Y5TiZn6 [Immm, #71] by PBEsol => volume 20.5 Å³/atom
SrCa4Ag5 [P4/mmm] by PBEsol => density of states within about 0.2 eV of the Fermi level 0.689 states/eV per atom
BePb3S2Se2 [R3m, #160] by HSE06 => computed smallest direct gap 2.221 eV
C10H8BrN3O2 [P21/m] by B1WC => computed band gap 3.44 eV
InGaAsSb [P4/mmm, #123] by HSE06 => volume 23.5 Å³/atom
YNiSb [F-43m] by PET-MAD-S 1.6 (machine-learned potential) => volume 21.1 Å³/atom; vs experiment: volume 20.96 Å³/atom (diffraction)
AuVF6 [R-3, #148], lattice parameters set to AgVF6 values by HSE12 (remark: doubtful: it relaxed to a cell whose proportions differ from the given one's by over 8%) => computed band gap 2.46 eV
CoNi3Ag4 [R3m] by r²SCAN => net moment 0.50 μB/atom
In2Ga2BAs5 [Cm, #8] by HSE06 => volume 22.7 Å³/atom
SiBi3O7 [C2221, #20] by r²SCAN => volume 13.2 Å³/atom
Mo2ReSnS8 [Amm2, #38] by HSE06+D3(BJ) (remark: doubtful: it includes the strain energy of another functional's geometry) => energy of formation -0.52 eV/atom
Ca3Sc3Sn2TaO14 [P321] by HSE06+BSE => binding energy of the lowest direct exciton 0.619 eV, energy of the lowest bright exciton 4.086 eV, refractive index at 589 nm with excitons 2.022
Sc5Mn4Pd [P4/mmm] by PBEsol => energy of formation -0.08 eV/atom
SnTiO3 [R-3c] by HSE06 => volume 11.9 Å³/atom
L12 PtNi3 [Pm-3m, #221] by MEAM (force field) => volume 12.0 Å³/atom
HfZnGa2 [P4/mmm, #123] by r²SCAN => density of states within about 0.2 eV of the Fermi level 0.246 states/eV per atom, mean Fermi velocity 9.296 10⁵ m/s
C6H12N2Te4Sn [C2/c, #15] by PBEsol => hole mass (harmonic mean over directions) 0.818 m_e
C18H10S4 [P-1, #2], P = 6 GPa by HSE06+D3 => computed smallest direct gap 1.327 eV
Mn3P [I-4, #82], ε_[001] = +0.8%, uniaxial by HSE06 => computed band gap 0.00 eV; vs experiment: unstrained Mn3P (I-4): band gap 0 eV (a metal, no gap)
SrSiOSe2 [P212121, #19] by HSE06 => energy of formation -1.95 eV/atom
Sr2Ni2CP2 [C2/m] by MACE-MPA-0 (machine-learned potential) => energy of formation -0.50 eV/atom
Sr2Pd4As3 [I-4m2], -0.5% biaxial strain in the (001) plane by PBEsol => volume 20.2 Å³/atom
Al2Te2S3 [C2/m], on the lattice of Ga2Te2S3 by PBEsol+D3 (remark: doubtful: it relaxed to a cell whose proportions differ from the given one's by over 8%) => hole mass (harmonic mean over directions) 0.238 m_e
InGa2BAs4 [R3m] by GFN1-xTB (tight binding) (remark: without LO-TO splitting) => top optical phonon 594 cm-1